Simulation summary

| formula | functional | remark | highest phonon wavenumber at q = 0 (without LO–TO splitting) [1/cm] | lab value |
|---|---|---|---|---|
| rock-salt barium monoselenide | vdW-DF-cx | without LO-TO splitting | 110 | highest zone-centre phonon = 100 cm⁻¹ (infrared reflection TO mode) |